First-principles data

| formula | space group | system | method | remark | result | experimental value |
|---|---|---|---|---|---|---|
| SiO2 | Ibam | Cu substituting for Si (site 1 of 2), 1 in 12 | DD-r²SCANH | doubtful | theoretical widest DOS gap near the Fermi level EF 3.985 eV | undoped SiO2 (quartz, P3121): band gap = 9.0 eV (approximate) |
| MoCu2Se4 | I-42m, no. 121 | - | hybrid DFT (HSE06) | - | theoretical widest DOS gap near the Fermi level EF 1.532 eV; theoretical gap between the highest occupied and lowest unoccupied levels 1.532 eV | - |
| GaIn3P3As | Amm2, no. 38 | point defect Va_P⁰ (next to 4 In), 32-atom cell | DFT (r2SCAN) | - | theoretical widest DOS gap near the Fermi level EF 0.566 eV; theoretical gap between the highest occupied and lowest unoccupied levels 0.000 eV | - |
| Al5P2Sb3 | R3m, no. 160 | point defect Va_P⁰ (site 1 of 2), 70-atom cell | SCAN+rVV10 | - | theoretical widest DOS gap near the Fermi level EF 0.516 eV; theoretical gap between the highest occupied and lowest unoccupied levels 0.000 eV | - |
| CuCoF6 | C2/m, no. 12 | point defect Cd_Cu, 1 in 4 | hybrid DFT (HSE06) | doubtful: the run may have ended in a false, metastable or unconverged electronic or spin state | theoretical widest DOS gap near the Fermi level EF 0.874 eV; theoretical gap between the highest occupied and lowest unoccupied levels 0.558 eV; total spin magnetic moment of the cell 15 μB | - |
| MnBaCO3F2 | P6_3/m, no. 176 | - | HSE12 | - | theoretical widest DOS gap near the Fermi level EF 6.221 eV; theoretical gap between the highest occupied and lowest unoccupied levels 6.221 eV; highest spin moment of any atom 4.373 μB | - |
| HfMg2O4 | Fd-3m, no. 227 | - | hybrid DFT (HSE06) | - | theoretical widest DOS gap near the Fermi level EF 6.236 eV; theoretical gap between the highest occupied and lowest unoccupied levels 6.236 eV | - |
| VHf2NaF11 | C2/m, no. 12 | point defect Br_F (site 1 of 5), 1 in 22 | hybrid DFT (HSE06) | doubtful | theoretical widest DOS gap near the Fermi level EF 3.714 eV | - |
| MgF2 | Pbcn, no. 60 | point defect Bi_Mg, 1 in 8 | hybrid DFT (HSE06) | - | theoretical widest DOS gap near the Fermi level EF 4.990 eV; theoretical gap between the highest occupied and lowest unoccupied levels 2.104 eV; total spin magnetic moment of the cell 1 μB; highest spin moment of any atom 0.460 μB | undoped MgF2 (P42/mnm): band gap = 12.4 eV (reflectance) |
| MgCsI3 | P6_3/mmc, no. 194 | - | M06-SX | - | theoretical widest DOS gap near the Fermi level EF 4.412 eV; theoretical gap between the highest occupied and lowest unoccupied levels 4.412 eV | band gap = 4.8 eV (CsNiCl3 type, approximate value) |
| TaCl3Br | Immm, no. 71 | point defect Se_Br, 1 in 8 | DD-r²SCANH | - | theoretical widest DOS gap near the Fermi level EF 2.512 eV; theoretical gap between the highest occupied and lowest unoccupied levels 2.512 eV; total spin magnetic moment of the cell 1 μB; highest spin moment of any atom 0.379 μB | - |
| Sn3Si3N8 | P-6, no. 174 | point defect Bi_Si, 1 in 6 | DD-RSH-CAM | doubtful | theoretical widest DOS gap near the Fermi level EF 1.012 eV; total spin magnetic moment of the cell 0.000 μB; highest spin moment of any atom 0.000 μB | - |
| β-GaS | P6_3/mmc, no. 194 | point defect Sn_Ga, 1 in 16 | rVV10 | - | theoretical widest DOS gap near the Fermi level EF 0.595 eV; theoretical gap between the highest occupied and lowest unoccupied levels 0.000 eV | undoped GaS (P63/mmc): band gap = 2.53 eV |
| orthorhombic perovskite GaYO3 | - | - | DFT (r2SCAN) | - | theoretical widest DOS gap near the Fermi level EF 4.733 eV; theoretical gap between the highest occupied and lowest unoccupied levels 4.733 eV | - |
| Nb2PbLi5O8 | P2, no. 3 | close pair | hybrid DFT (HSE06) | doubtful | theoretical widest DOS gap near the Fermi level EF 2.593 eV; total spin magnetic moment of the cell 0.000 μB | - |
| HgMgS2 | I-42d, no. 122 | point defect S_i⁰, 40-atom cell | DFT (r2SCAN) | - | theoretical widest DOS gap near the Fermi level EF 1.377 eV; theoretical gap between the highest occupied and lowest unoccupied levels 1.377 eV | - |
| V2MgO6 | C2/m, no. 12 | point defect Br_O (2-fold site), 1 in 36 | HISS | doubtful: this method may have relaxed the cell to another structure than the given one | theoretical widest DOS gap near the Fermi level EF 3.605 eV; theoretical gap between the highest occupied and lowest unoccupied levels 3.605 eV | - |
| Bi2SrO6 | P-31m, no. 162 | point defect Ge_Bi, 1 in 6 | CAM-B3LYP | doubtful: the run may have ended in a false, metastable or unconverged electronic or spin state | theoretical widest DOS gap near the Fermi level EF 3.131 eV; theoretical gap between the highest occupied and lowest unoccupied levels 0.000 eV | undoped Bi2SrO6 (P-31m): optical gap = 2.0 eV (diffuse reflectance) |
| Na3POS3 | Cmc21 | - | GW (G₀W₀@r²SCAN) | - | theoretical widest DOS gap near the Fermi level EF 5.164 eV; theoretical gap between the highest occupied and lowest unoccupied levels 5.164 eV | - |
| Zn6S3Se2Te | P3m1, no. 156 | - | r²SCAN+D3(BJ) | - | theoretical widest DOS gap near the Fermi level EF 0.795 eV; theoretical gap between the highest occupied and lowest unoccupied levels 0.795 eV | - |
| Li2Ba2SbBi | P-6m2, no. 187 | point defect As_Bi, 1 in 4 | DFT (r2SCAN) | - | theoretical widest DOS gap near the Fermi level EF 1.045 eV; theoretical gap between the highest occupied and lowest unoccupied levels 1.045 eV | - |
| Zr3Ba2O8 | C2/m, no. 12 | point defect Va_Ba⁰, 26-atom cell | DD-r²SCANH | doubtful | theoretical widest DOS gap near the Fermi level EF 3.276 eV | - |
| anticotunnite Li2O | - | - | PBEsol+D3(BJ) | - | theoretical widest DOS gap near the Fermi level EF 5.730 eV; theoretical gap between the highest occupied and lowest unoccupied levels 5.730 eV | Li2O (Fm-3m): band gap = 8.0 eV |
| LiNaPo | P4/nmm, no. 129 | point defect Na_Li⁰, 24-atom cell | HISS | - | theoretical widest DOS gap near the Fermi level EF 2.179 eV; theoretical gap between the highest occupied and lowest unoccupied levels 2.179 eV | - |